Calculated properties

| Compound | Symmetry | measured | Theory | Result |
|---|---|---|---|---|
| orthorhombic BiCu2O6As | Pnma | - | r²SCAN | mean electron effective mass 14.00 electron masses |
| tetragonal CuHfGeAs | P4/nmm | - | r²SCAN | interband ε2 (3 eV) 16; interband ε2 (5 eV) 13 |
| trigonal Ir2PbO6 | P-31m | - | r²SCAN | mean Bader charge (Pb) 1.61 e; mean Bader charge (Ir) 2.00 e; mean Bader charge (O) -0.93 e |
| monoclinic V2FeBaNa2O8 | C2/m | V2FeBaNa2O8 (P-3m1): volume = 13.65 Å³/atom (293 K, diffraction) | r2SCAN+U | volume 13.7 Å³ per atom |